Al5NP4 [I-4, #82], neutral vacant aluminum site (Va_Al) (next to 1 N), 30-atom supercell, referenced to the pure elements by BLYP+D3 (remark: doubtful: it includes the strain energy of another functional's geometry) → ΔEf 5.2 eV
CaMgGa2 [Fm-3m] by PET-OMAD-S (machine-learned potential) → speed of sound (longitudinal, polycrystalline) 4.059 km/s, S-wave velocity of the polycrystalline material 2.131 km/s, elastic Debye temperature θD 259.6 K
Al6Zn2Rh [P-62m, #189] by MACE-MPA-0 (machine-learned potential) → C44 27.52 GPa, νH 0.344, speed of sound (longitudinal, polycrystalline) 5.195 km/s, S-wave velocity of the polycrystalline material 2.530 km/s, elastic Debye temperature θD 339.2 K
CoZrSi (100) surface [P4/nmm, #129], slab thickness = 16.7 Å by DFT (PBEsol) → density of states within about 0.2 eV of the Fermi energy 0.761 states/eV per atom
RuNbZrC [P-6m2, #187] by r2SCAN meta-GGA → cell length a 3.144 Å, lattice parameter c 13.65 Å
ADP (H6PNO4) [I-42d, #122], nitrogen-site silicon (Si_N), 1-in-4 replacement by HSE06 hybrid DFT → theoretical max. energy gap near EF 5.756 eV, theoretical energy separation between the highest filled and lowest empty states 1.054 eV, net μ_spin per cell 1 μB, maximum spin magnetic moment on a single atom 0.227 μB [experiment: undoped H6PNO4 (I-42d): optical gap 6.8 eV (approximate one-photon absorption edge)]
Nb2Ru3In [P4/mmm], neutral Nb-on-In antisite, 24-atom cell, from the pure elements by PET-OMAD-S (machine-learned potential) → ΔEf 0.5 eV
CuCo4Nb [F-43m, #216] by DFT-LDA → density of states within about 0.4 eV of the Fermi energy 1.367 states/eV per atom, DOS spin polarization near EF -40.86 %, maximum spin magnetic moment on a single atom 0.692 μB
protactinium diphosphide [P4/nmm, #129], protactinium-site yttrium (Y_Pa), 1-in-8 replacement by r²SCAN+SOC (remark: doubtful: it includes the strain energy of another functional's geometry) → substitutional energy -0.1 eV
CrKCs2Br6 (110) surface [Fm-3m, #225], slab thickness = 7.9 Å by HSE12 → maximum spin magnetic moment on a single atom 3.031 μB
In5N2As2Sb [Cm, #8] by PET-MAD-S 1.6 (machine-learned potential) → compression modulus 72 GPa
Pt3RhCa2 [R-3m, #166], neutral hydrogen interstitial defect (H_i), 24-atom supercell, referenced to the pure elements by r2SCAN meta-GGA → ΔEf 0.3 eV
OsRuSrO6 [P312, #149] by DFT (PBEsol) (remark: doubtful: the gap is so narrow that the bands may be crossed or inverted) → theoretical lowest direct band-gap energy E_dir 0.094 eV
AlNb4C2P (11-20) surface [P-6m2, #187], slab thickness = 6.4 Å by DFT (PBEsol) → density of states within about 0.2 eV of the Fermi energy 0.679 states/eV per atom
Al3InP2As2 [P-4m2, #115], neutral arsenic-on-aluminum antisite defect (As_Al) (next to 2 As and 2 P), 32-atom supercell by r²SCAN+rVV10 → theoretical energy separation between the highest filled and lowest empty states 0.000 eV
NiNb4As (101) surface [P4/mcc, #124], slab thickness = 3.9 Å by DFT (PBEsol) → surface energy 2.1 J/m2
Ag4La5 [C2/m, #12] by r2SCAN meta-GGA → minimum nearest-neighbour distance 2.913 Å
NbW2TiO8, (010)-cut slab, ca. 10 Å thick, in the ordered crystal's own setting, outermost O sites occupied by Se by optPBE-vdW → workfunction 4.9 eV
Cu4Ti [Pnma, #62] by BEEF-vdW → density of states within about 0.4 eV of the Fermi energy 0.437 states/eV per atom
HgCdBeTe3 [Cm, #8], neutral vacant beryllium site (Va_Be), 36-atom supercell by HSE06 hybrid DFT → theoretical max. energy gap near EF 1.430 eV, theoretical energy separation between the highest filled and lowest empty states 0.000 eV
WCo [P63/mmc], Ir substituting for Co, 1 in 18 by MACE-MPA-0 (machine-learned potential) → substitutional energy -0.2 eV
YSeO3F [P21/c] by r2SCAN meta-GGA → cell length a 6.589 Å, unit cell dimension b 6.911 Å, lattice parameter c 7.193 Å, angle between the a and c axes of the conventional cell 98.97 deg [experiment: a = 6.577, b = 6.897, c = 7.173 Å (on the paper's own axes)]
CuAu-ordered CuInS2 [P-4m2], Cd substituting for In, 1 in 8 by r²SCAN+rVV10 → substitutional energy 0.4 eV
Ir2CoNi [I-4m2], (100) surface, 7.2 Å film by r2SCAN meta-GGA → density of states within about 0.2 eV of the Fermi energy 1.038 states/eV per atom, DOS spin polarization near EF -26.52 %, maximum spin magnetic moment on a single atom 2.123 μB
Sn9La2Mg [P4/mmm, #123], tin-site gallium (Ga_Sn) (site 3 of 4), 1-in-18 replacement by SevenNet-l3i5 (machine-learned potential) → substitutional energy 0.1 eV
Fe2MnGe (110) surface [F-43m, #216], slab thickness = 7.9 Å by PET-OMat-S (machine-learned potential) → surface energy 1.6 J/m2
YFrO2 [P6_3/mmc, #194] by HISS → theoretical band-gap energy 4.6 eV
Co2PdSi2 [P4/mbm] by optB88-vdW → density of states within about 0.4 eV of the Fermi energy 0.540 states/eV per atom
Al2In2P3As (11-20) surface [P3m1, #156], slab thickness = 6.1 Å by r2SCAN meta-GGA → CBM depth below vacuum 4.3 eV
Zn2PtCo (110) surface [Fm-3m, #225], slab thickness = 6.2 Å by HSE06 hybrid DFT → magnetization M 0.5 Bohr magnetons per atom
Ag3Cu [P4/nmm] by DFT-LDA (remark: doubtful: it includes the strain energy of another functional's geometry) → ΔEf 0.1 eV per atom
Ni5Ta [Cmmm, #65] by DFT (PBEsol) → ΔEf -0.3 eV per atom